1. Tl2SbTe (P4/mmm, No. 123): DFT-r2SCAN calculated bandgap energy 0.00 eV
2. Si7P8 (P21/m, No. 11): DFT-HSE06 calculated bandgap energy 1.75 eV
3. Sn3Te2Se (P3m1, No. 156): r2SCAN+rVV10 calculated bandgap energy 0.14 eV
4. Y3SbTe6 (C2/m): r2SCAN+rVV10 calculated bandgap energy 1.28 eV
5. ordered Cs0.5Na0.5GaSb4 (Pmn21, No. 31): DFT-HSE06 calculated bandgap energy 0.81 eV
6. gallium tungsten selenide (Ga3W2Se7) (P-6, No. 174): HSE06+D3 calculated bandgap energy 1.73 eV
7. CuSc2AsSe2 (R3m, No. 160): DFT-HSE06 calculated bandgap energy 0.58 eV
8. Ca2LuO2N (I4/mmm, No. 139): DD-r2SCANH with spin-orbit coupling calculated bandgap energy 2.46 eV
9. GeSb2Te4 (C2/m, No. 12): r2SCAN+rVV10 calculated bandgap energy 0.45 eV
10. calcium zinc nitride (CaZn2N2) (P-3m1, No. 164): DFT-r2SCAN calculated bandgap energy 1.13 eV; vs experiment: band gap = 1.8 eV (trigonal P-3m1, powder, 300 K, diffuse reflectance)
11. TaMnCo6 intermetallic (Fm-3m, No. 225): DFT-r2SCAN calculated bandgap energy 0.00 eV
12. NaCaBr3Cl2 (Pnma): DFT-r2SCAN calculated bandgap energy 2.20 eV
13. tungsten oxide (WO3) (P63/m, No. 176): DFT-HSE06 calculated bandgap energy 4.86 eV; vs experiment: WO3 (phase not stated): band gap = 2.8 eV (orthorhombic)
14. Ac4AsS3 (Cmmm): DFT-r2SCAN calculated bandgap energy 0.00 eV
15. GdYAl2O6 (Pmn21): DFT-HSE06 calculated bandgap energy 6.99 eV
16. Sr2Pb (Cmce): DFT-HSE06 calculated bandgap energy 0.00 eV
17. Be2Si8C9 (P-4m2, No. 115): DFT-HSE06 calculated bandgap energy 1.15 eV
18. AgAl3Sb2Te2 (P-4m2, No. 115): DFT-HSE06 calculated bandgap energy 1.61 eV
19. Sn(BF4)2 (Fm-3m, No. 225): HSE06+D3 calculated bandgap energy 7.42 eV
20. cesium indium oxide (Cs2In2O3) (Pnc2, No. 30): DD-r2SCANH with spin-orbit coupling calculated bandgap energy 3.19 eV
21. Zr3TaC4 (Cmmm): DFT-r2SCAN calculated bandgap energy 0.00 eV
22. NiRh2Be6 intermetallic (P-3m1, No. 164): DFT-r2SCAN calculated bandgap energy 0.00 eV
23. Y2Sc2Te3Se2S2 (P2/m, No. 10): DFT-HSE06 calculated bandgap energy 0.77 eV
24. SiP2O7 (P63/m, No. 176): DFT-HSE06 calculated bandgap energy 8.18 eV